Simulation summary

rocksalt zinc telluride (Fm-3m) by r²SCAN => volume 23 Å³/atom [observed: ZnTe (F-43m): volume 28.22 Å³/atom (diffraction)]
In3PAsSb (Pm), [100] axis strained uniaxially by -1.2% by PET-MAD-S 1.6+D3(BJ) (machine-learned potential) => volume 29 Å³/atom
MnAl12 (Im-3), under biaxial strain of -1.5% in the (001) plane by r²SCAN => volume 15 Å³/atom
ST12 elemental silicon by SevenNet-0 (machine-learned potential) => volume 18 Å³/atom [observed: Si (Fd-3m): volume 20.02 Å³/atom (diffraction)]